First-principles data

Q: What does r2SCAN give for interstitial He in YZr3N5 [Cm] (remark: in a cell of 18 atoms)?
A: The binding energy of one added He atom is -0.61 eV and the volume that one added He atom takes up is 1.6 Å³.

Task: estimate the r2SCAN+rVV10 result for Zr<sub>2</sub>NbTe<sub>3</sub> [P-62m, No. 189].
Answer: volume 23.1 Å³ per atom

Q: What does r2SCAN+rVV10 give for Li<sub>2</sub>CdSnTe<sub>4</sub> [I-42m, No. 121]?
A: The volume is 32.3 Å³ per atom.

Task: estimate the r2SCAN, at 300 K with vibrations result for Mn<sub>4</sub>GaSe<sub>8</sub> [F-43m, No. 216].
Answer: volume at 300 K with vibrations by r2SCAN 22.44 Å³ per atom

Q: What does r2SCAN+U give for TiV2MoO10 [P21]?
A: The swelling on filling with Li is -0.2 %, the mean voltage on filling with Li is 3.35 V, the energy above rivals once filled with Li is 42 meV per atom, the Li atoms taken up per formula unit is 1 and the mean binding energy of Li in the voids is 3.35 eV.

Q: What does r2SCAN+rVV10 give for RbKNaBiTe<sub>3</sub> [P2<sub>1</sub>3, No. 198]?
A: The shear modulus is 7 GPa and the Young's modulus is 19 GPa.

Task: estimate the r2SCAN result for Zr<sub>3</sub>Al<sub>4</sub>C<sub>6</sub> [R-3m, No. 166].
Answer: bulk modulus 199 GPa

Q: What does HSE06, as a correction to r2SCAN+rVV10 give for the (001) surface of K2LiCuTe2 [P-4m2]?
A: The ionisation energy by HSE06 is 2.69 eV and the electron affinity by HSE06 at the most stable face is 0.33 eV.

Q: What does r2SCAN give for Sc<sub>2</sub>MgHfGa<sub>2</sub>B<sub>7</sub> [R-3m, No. 166]?
A: The volume is 11.5 Å³ per atom.

Task: estimate the r2SCAN result for CsMg<sub>4</sub>Sb<sub>2</sub>O<sub>6</sub>F<sub>7</sub> [P312, No. 149].
Answer: shear modulus 33 GPa and Young's modulus 86 GPa

Q: What does GW (G0W0 from r2SCAN) give for H<sub>3</sub>P<sub>7</sub>O<sub>9</sub> [P1, No. 1] (start: r²SCAN)?
A: The calculated band gap is 6.72 eV.

Q: What does r2SCAN give for NaAlSi<sub>2</sub>O<sub>6</sub> jadeite?
A: The bulk modulus is 139 GPa.
Measurements on it find a bulk modulus of 143 GPa (single crystal, single-crystal sound velocities).

Task: estimate the HSE06 result for GaNb<sub>3</sub>O<sub>9</sub> [Pmc2<sub>1</sub>, No. 26].
Answer: volume 12.0 Å³ per atom

Task: estimate the r2SCAN result for ZrTiCu<sub>2</sub>GeSi [I4mm, No. 107].
Answer: bulk modulus 147 GPa

Q: What does r2SCANh give for PdGe<sub>11</sub>O<sub>24</sub> [P1, No. 1]?
A: The net magnetic moment is 0.00 μB per atom.

Task: estimate the QSGW with the vertex result for ordered Sn<sub>0.5</sub>Ge<sub>0.5</sub>O<sub>2</sub> [I4<sub>1</sub>md, No. 109].
Answer: band gap by QSGW with the vertex 4.39 eV and least direct gap by QSGW with the vertex 4.39 eV

Q: What does HSE06 give for MgCdBe<sub>2</sub>S<sub>4</sub> [P2<sub>1</sub>, No. 4] (carriers: electrons)?
A: The least vertical distance from the electrons' band to the next, near its edge, in HSE06, up to 5 eV is 0.42 eV.

Q: What does G0W0 from r2SCAN (with r2SCAN's spin-orbit coupling added) give for RaSnO<sub>3</sub> [Pm-3m, No. 221]?
A: The calculated least direct gap by G0W0 with spin-orbit coupling is 2.43 eV and the calculated excess of the least direct gap over the band gap by G0W0 with spin-orbit coupling is 0.05 eV.

Task: estimate the r2SCAN+rVV10 result for Tl<sub>7</sub>Pb<sub>15</sub>Bi<sub>5</sub>O [R3m, No. 160].
Answer: bulk modulus 43 GPa

Task: estimate the the study of a defect (r2SCAN, against HSE06's band edges) result for N incorporated on the O sublattice (N<sub>O</sub>) in TaBO<sub>4</sub> (tantalum orthoborate) [I4<sub>1</sub>/amd, No. 141].
Answer: defect's formation energy in mid-gap, under the growth that favours it 2.07 eV

Q: What does the study of a defect (r2SCAN+rVV10, against HSE06's band edges) give for interstitial H in ZnAl2GeAs4 [I-4]?
A: The defect's formation energy in mid-gap, under the growth that favours it is 1.71 eV.

Task: estimate the HSE06 result for CsRbSc<sub>2</sub>O<sub>4</sub> [P4mm, No. 99].
Answer: calculated least direct gap 5.25 eV

Q: What does r2SCAN give for orthorhombic dichromium boride?
A: The formation energy is -0.22 eV per atom.

Task: estimate the r2SCAN result for SrNbO<sub>3</sub> [I4/mcm, No. 140].
Answer: formation energy -3.09 eV per atom

Q: What does r2SCAN give for Lu<sub>3</sub>NbO<sub>7</sub> [P1, No. 1]?
A: The density is 8.83 g/cm³ and the cohesive energy is 7.11 eV/atom.

Q: What does DD-RSH-CAM with spin-orbit coupling give for YNb<sub>3</sub>O<sub>6</sub> [P6<sub>3</sub>22, No. 182]?
A: The calculated excess of the least direct gap over the band gap by DD-RSH-CAM is 0.00 eV.

Q: What does r2SCAN+rVV10 give for Sc<sub>23</sub>CmTe<sub>12</sub>S<sub>24</sub> [Pmm2, No. 25]?
A: The volume is 25.1 Å³ per atom.

Task: estimate the HSE06 result for chalcopyrite cadmium tin diarsenide.
Answer: calculated least direct gap 0.22 eV and density 5.57 g/cm³
Experimentally, it has a band gap of 0.26 eV (chalcopyrite, 0 K) and a density of 5.72 g/cm³ (chalcopyrite).

Task: estimate the r2SCAN result for Zr<sub>6</sub>Nb<sub>2</sub>O<sub>17</sub> [C2, No. 5].
Answer: volume 10.8 Å³ per atom

Task: estimate the HSE06 result for BaYAgTe<sub>3</sub> [Cmcm, No. 63].
Answer: calculated band gap 1.36 eV

Q: What does HSE06 give for ZnCl<sub>2</sub> (zinc dichloride) [P-3m1, No. 164]?
A: The calculated band gap is 5.85 eV.

Task: estimate the r2SCAN+rVV10 result for a neutral vacant Cd site (Va<sub>Cd</sub>) in Hg<sub>2</sub>CdS<sub>3</sub> [Cc, No. 9] (Cd-rich limit).
Answer: formation energy 3.29 eV